First-principles data

ordered GaP0.5As0.5 (space group P3m1) was studied in DFT (PBEsol), where its unit cell dimension a equals 3.910 Å, its unit-cell edge length c equals 6.450 Å, its crystal density equals 4.771 g/cm³ and its mean distance to the closest neighbouring atom equals 2.383 Å.
HfNb2CN2 (space group Imm2) (-1.2% uniaxial strain along [010]) was studied in DFT (PBEsol), where its unit cell dimension a equals 3.139 Å, its lattice parameter b equals 4.349 Å, its unit-cell edge length c equals 9.612 Å, its crystal density equals 10.23 g/cm³, its mean distance to the closest neighbouring atom equals 2.177 Å and its minimum first-shell distance around C equals 2.177 Å.
MoReS2Te2 (space group P3m1) (+1.5% biaxial strain in the (0001) plane) was studied in PBE+D3(BJ), where its unit cell dimension a equals 3.331 Å, its unit-cell edge length c equals 25.68 Å, its crystal density equals 8.094 g/cm³, its mean distance to the closest neighbouring atom equals 2.536 Å, its minimum first-shell distance around Mo equals 2.442 Å and its longest Mo–neighbour distance in the first coordination sphere equals 2.695 Å.
CeRuPO (space group P4/nmm) (at 15 GPa) was studied in DFT (PBEsol), where its unit cell dimension a equals 3.902 Å, its unit-cell edge length c equals 7.440 Å, its crystal density equals 8.447 g/cm³, its mean distance to the closest neighbouring atom equals 2.278 Å, its minimum first-shell distance around P equals 2.285 Å and its longest P–neighbour distance in the first coordination sphere equals 2.285 Å. In experiments on CeRuPO (tetragonal ZrCuSiAs type, P4/nmm) at ambient pressure, a = 4.027 Å (powder XRD).
Li16Nb2N8O (space group R-3) (-1.5% biaxial strain in the (11-20) plane) was studied in DFT (PBE), where its unit cell dimension a equals 5.923 Å, its unit-cell edge length c equals 25.07 Å, its crystal density equals 2.745 g/cm³, its mean distance to the closest neighbouring atom equals 1.998 Å, its minimum first-shell distance around O equals 1.947 Å and its longest O–neighbour distance in the first coordination sphere equals 2.054 Å. In the lab, unstrained Li16Nb2N8O (R-3) shows a = 5.984 Å (single crystal, single-crystal diffraction).
Within DFT (PBEsol), LiSb3O8 (space group P21/c) is found to have a unit cell dimension a of 5.644 Å, a lattice parameter b of 4.731 Å, a unit-cell edge length c of 10.35 Å, a crystal density of 6.048 g/cm³, a mean distance to the closest neighbouring atom of 1.984 Å and a conventional unit cell angle β of 96.55 °. Experimentally, it has a = 5.602 Å (powder, X-ray diffraction, on the paper's own axes).
Within r2SCAN meta-GGA, Ti2MoN3 (space group Immm) (at 12 GPa) is found to have a unit cell dimension a of 2.948 Å, a lattice parameter b of 4.216 Å, a unit-cell edge length c of 9.041 Å, a crystal density of 6.906 g/cm³ and a mean distance to the closest neighbouring atom of 2.077 Å.
CoVF5 (space group C2/c) was studied in PBE+U, where its unit cell dimension a equals 8.664 Å, its lattice parameter b equals 6.272 Å, its unit-cell edge length c equals 7.629 Å and its conventional unit cell angle β equals 116.3 °.
Ge3Si3N8 (space group R3) (+1.6% biaxial strain in the (0001) plane) was studied in DFT-LDA, where its unit cell dimension a equals 9.491 Å, its unit-cell edge length c equals 5.690 Å, its crystal density equals 4.649 g/cm³, its mean distance to the closest neighbouring atom equals 1.772 Å, its minimum first-shell distance around Si equals 1.736 Å and its longest Si–neighbour distance in the first coordination sphere equals 1.804 Å.
Ag3In4Sb (space group Pm) was studied in DFT (PBEsol), where its unit cell dimension a equals 5.647 Å, its lattice parameter b equals 4.449 Å, its unit-cell edge length c equals 7.304 Å, its crystal density equals 8.191 g/cm³, its mean distance to the closest neighbouring atom equals 2.805 Å and its conventional unit cell angle β equals 91.81 °.
SiGe3C4 (space group P-43m) (+3% biaxial strain in the (111) plane) was studied in DFT (PBEsol), where its unit cell dimension a equals 4.592 Å, its crystal density equals 5.047 g/cm³, its mean distance to the closest neighbouring atom equals 1.946 Å, its minimum first-shell distance around C equals 1.904 Å, its longest C–neighbour distance in the first coordination sphere equals 2.019 Å and its strain along the (111) plane normal equals -0.710 %.
CrTiN2 (space group P4/mmm) (-3% uniaxial strain along [001]) was studied in DFT (PBE), where its unit cell dimension a equals 2.991 Å, its unit-cell edge length c equals 4.057 Å, its crystal density equals 5.851 g/cm³, its mean distance to the closest neighbouring atom equals 2.028 Å, its minimum first-shell distance around Cr equals 2.028 Å and its longest Cr–neighbour distance in the first coordination sphere equals 2.115 Å.